DFT results

[HSE06 hybrid DFT] SnNbGe2 (Pmc21): calculated band gap = 0.0 eV
[DSH] HfTi2ZrO8 (Imm2): calculated smallest direct gap = 4.992 eV
[MACE-MPA-0 (machine-learned potential)] TiTaGaC (P-3m1): lowest optical phonon at the zone centre (negative if imaginary) = 73.55 cm⁻¹
[HSE06 hybrid DFT] NbVRu2 (P4/mmm): bulk modulus = 267 GPa
[optB88-vdW] Nb3Pd2 (I4/mmm): density of states within about 0.2 eV of the Fermi level = 0.760 states/eV per atom
[optB88-vdW] Ba2LaRuO6 (R-3), -1% uniaxial strain parallel to [11-20] (remark: not the ground state): net moment = 0.3 μB per atom
[HSE06 hybrid DFT] BaSrPtBr (P2_1/m): energy of formation = -1.4 eV per atom
[PBEsol on HSE06 bands + SOC] TiGe3C4 (P3m1): electron mobility at 300 K (mean over directions) = 186.5 cm²/(V s), electron mobility at 300 K (in the basal plane) = 279.3 cm²/(V s), electron mobility at 300 K (along c) = 0.904 cm²/(V s), hole mobility at 300 K (mean over directions) = 130.5 cm²/(V s), hole mobility at 300 K (in the basal plane) = 186.7 cm²/(V s), hole mobility at 300 K (along c) = 18.21 cm²/(V s)
[evGW0@r2SCAN] Al2Se5 (I4/m), +1% uniaxial strain parallel to [100]: calculated band gap = 2.7 eV
[DFT (PBEsol)] Sc6AlN7 (Immm), +1.6% biaxial strain in the (001) plane: energy relative to the unstrained cell = 8.332 meV/atom, mean in-plane stress, positive in tension = 7.557 GPa
[RPA@r2SCAN] PdAuSn (F-43m): energy of formation = -0.1 eV per atom
[DFT (PBEsol)] MgZnSe2 (Pmma): lowest optical phonon at the zone centre (negative if imaginary) = 31.13 cm⁻¹, mean electronic relative permittivity = 7.104, mean lattice thermal conductivity at 300 K = 3.323 W/(m K), mean lattice thermal conductivity at 300 K with a single isotope of each element = 3.396 W/(m K), long-wavelength refractive index (mean over directions) = 2.665
[HSE06 hybrid DFT] Cd4TeO3 (P-43m): calculated band gap = 0.0 eV
[DFT (PBEsol)] Ga2Al5N7 (R3m): static permittivity = 9
[MACE-MPA-0+D3(BJ) (machine-learned potential)] Ba2BiNbO6 (C2/m), +1.6% uniaxial strain parallel to [001]: volume = 16 Å³ per atom
[vdW-DF2] Sc3Ru2Au (P4/mmm): density of states within about 0.4 eV of the Fermi level = 0.453 states/eV per atom
[r2SCAN meta-GGA] In5P2As3 (I-4m2), cell parameters taken from In5P2Sb3 (remark: without LO-TO splitting): top optical phonon = 273 cm⁻¹
[r2SCAN+rVV10] HgSbO2I (P2_1/m): calculated band gap = 1.8 eV
[HSE06 hybrid DFT] double perovskite Ba2ScNbO6 (Fm-3m): lowest optical phonon at the zone centre (negative if imaginary) = 107.5 cm⁻¹
[r2SCAN meta-GGA] RbInSe (Cmcm), -1% uniaxial strain parallel to [010] (remark: doubtful: differences from other cells or methods may come from unequal k-meshes, smearings or other settings; without LO-TO splitting): top optical phonon = 182 cm⁻¹
[r2SCAN meta-GGA] In5GaS8 (I-4), -2% uniaxial strain parallel to [110] (remark: doubtful: the cell's symmetry or starting geometry may have kept it from a lower structure): volume = 23 Å³ per atom
[HSE06 hybrid DFT] BeHg3S2Se2 (Fmm2): calculated band gap = 1.0 eV
[DFT (PBEsol)] LiCrO2 (P2/c): volume = 8 Å³ per atom [measured: LiCrO2 (R-3m): volume 8.76 Å³/atom (diffraction)]
[DFT (PBEsol)] Ta2TiNi (P4mm), cell parameters taken from Zr2TiNi: density of states within about 0.2 eV of the Fermi level = 0.910 states/eV per atom, mean Fermi velocity = 2.899 10⁵ m/s, Drude plasma energy (mean over directions) = 3.789 eV, Drude plasma energy (in the basal plane) = 4.182 eV, Drude plasma energy (along c) = 2.845 eV, resistivity times mean free path, ρλ (mean over directions) = 12.45 10⁻¹⁶ Ω m²